First-principles data

| formula | space group | case | measured | functional | remark | result |
|---|---|---|---|---|---|---|
| 1T-HfS2 | - | (0001)-plane biaxial strain: +3%, cell clamped out of plane | unstrained HfS2 (P-3m1): band gap 2.02 eV (300 K, transmittance and thermoreflectance) | GW (G0W0 from PBE) | - | calculated VBM–CBM gap 2.10 eV |
| VNbO4 | P-421m, tetragonal | non-spin-polarized | - | r²SCAN | doubtful | D(E) averaged from about 0.4 eV below to about 0.4 eV above EF 0.732 states/eV per atom |
| Ba2SrTi3O9 | P4mm, tetragonal | -1.6% isotropic strain within the (001) plane | - | revPBE | - | effective mass of electrons 0.67 m_e |
| ordered In0.25Sc0.25Al0.5N | P-42m, tetragonal | - | - | GGA-PBE | - | low-frequency dielectric constant 10.9 |
| Ba2ZrTaO6 | P4/mmm, tetragonal | - | - | MACE-MPA-0 (machine-learned potential) | - | volume per atom 14.8 Å3/atom |
| La2CoNi7Zn2 | P-6m2, hexagonal | - | - | GGA-PBEsol | - | magnetization M 0.13 μB/atom |
| Al4P2BiSb | Pmm2, orthorhombic | uniaxial ε_[010] = +2.4%, ε⊥ = 0 | - | MACE-MPA-0 (machine-learned potential) | - | energy difference ΔE with respect to the unstrained lattice 4.422 meV per atom; uniaxial stress (+ tensile, − compressive) 2.271 GPa |
| In2ClI | Amm2 | +1.2% biaxial strain in the (001) plane | - | rVV10 | - | volume per atom 35.1 Å3/atom |
| ZrSiC2 | P63mc | +1.2% biaxial strain in the (0001) plane | - | GGA-PBEsol | - | volume per atom 13.3 Å3/atom |
| NbW | Pm-3m, cubic | - | - | rSCAN | - | D(E) averaged from about 0.2 eV below to about 0.2 eV above EF 0.570 states/eV per atom; average band velocity magnitude at EF 8.366 10⁵ m/s |
| CaZnO2 | R3m, rhombohedral | - | - | MACE-MPA-0+D3(BJ) (machine-learned potential) | - | K0 97 GPa |
| ordered InP0.5Sb0.5 | R-3m, rhombohedral | +1% isotropic strain within the (0001) plane | - | GGA-PBEsol | - | D(E) averaged from about 0.2 eV below to about 0.2 eV above EF 0.484 states/eV per atom; average band velocity magnitude at EF 7.881 10⁵ m/s; energy difference ΔE with respect to the unstrained lattice 0.999 meV per atom; mean in-plane stress (negative in compression) 0.906 GPa |
| Pb3S2Se | P-3m1, trigonal | -1.6% isotropic strain within the (0001) plane | - | GGA-PBE | - | calculated VBM–CBM gap 0.00 eV |
| VMoSTe3 | P3m1, trigonal | - | - | LDA | - | largest local magnetic moment (spin contribution) 0.764 μB |
| ordered Ba0.5Sr0.5Zr0.5Ti0.5O3 | P42/m, tetragonal | - | - | GGA-PBEsol | - | formation enthalpy -3.30 eV per atom |
| TaZrCN | P4/mmm, tetragonal | constrained to the TaNbCN lattice | - | revPBE | - | D(E) averaged from about 0.2 eV below to about 0.2 eV above EF 0.294 states/eV per atom; average band velocity magnitude at EF 9.522 10⁵ m/s |
| Cu2WS2Se2 | - | two-dimensional (2D) nanosheet | - | GLLB-SC | - | effective mass of electrons 1.14 m_e |
| ordered Ba0.5Sr0.5ZrO3 | P4/mmm, tetragonal | +1.5% isotropic strain within the (001) plane | - | GGA-PBE | - | volume per atom 15.2 Å3/atom |
| Ru4Ge3C | R3, rhombohedral | - | - | HSE | doubtful: the step to a band edge, which was taken from another method's bands, may not hold here | calculated VBM–CBM gap 0.51 eV |
| ordered Cd0.5Zn0.5Fe2O4 | Pmmn, orthorhombic | - | - | r²SCAN | - | largest local magnetic moment (spin contribution) 4.100 μB |
| ordered Mg0.5Zn0.5O | C2/m, monoclinic | - | - | GGA-PBE | - | volume per atom 9.9 Å3/atom |
| PbNbO3 | Pm-3m, cubic | -3.6% isotropic strain within the (001) plane | - | GGA-PBEsol | - | ρ_calc 9.178 g/cm³; average nearest-neighbour interatomic distance 2.134 Å; minimum distance from O to its nearest neighbors 1.947 Å; first-shell O bond distance (max.) 2.077 Å; strain perpendicular to the (001) plane 2.868 % |
| In2Ga3P4As | Imm2 | - | - | r²SCAN | - | hole conductivity effective mass (directional harmonic mean) 0.170 m_e |
| KBaSnBiO6 | F-43m, cubic | pressurized to 12 GPa | - | mBJ | doubtful: the gap is so narrow that the bands may be inverted | effective mass of electrons 0.14 m_e |
| LaYAl2O6 | R32 | at 8 GPa | - | SevenNet-0 (machine-learned potential) | - | volume per atom 10.4 Å3/atom |
| HfTaPd2Si4 | Pm, monoclinic | - | - | r²SCAN | - | lattice parameter a 4.869 Å; cell parameter along the b axis 3.602 Å; unit-cell parameter c 7.238 Å; ρ_calc 8.957 g/cm³; average nearest-neighbour interatomic distance 2.514 Å; conventional unit cell angle β 91.06 ° |
| α-Ti | P63/mmc, hexagonal | - | volume 17.66 Å³/atom (diffraction) | GGA-PBEsol | - | volume per atom 16.7 Å3/atom |
| SnSSe | - | two-dimensional (2D) nanosheet | - | GGA-PBEsol | - | effective mass of electrons 0.33 m_e |
| ordered PbSnS1.5Se0.5 | R3m, rhombohedral | [0001], [1-100] shear strain component = +5.4% | - | HSE | - | calculated Eg^dir 0.722 eV |
| PbCdTe2 | P-6m2, hexagonal | - | - | PET-OMAD-S (machine-learned potential) | doubtful: it includes the strain energy of another functional's geometry | formation enthalpy -0.10 eV per atom |
| La5Sb3 | P63/mcm | - | - | LDA | doubtful | D(E) averaged from about 0.4 eV below to about 0.4 eV above EF 1.021 states/eV per atom |
| wurtzite ZnO | P63mc, hexagonal | -2% uniaxial strain parallel to [1-100] | unstrained ZnO (P63mc): volume 11.90 Å³/atom (293 K, diffraction) | LDA | - | volume per atom 11.3 Å3/atom |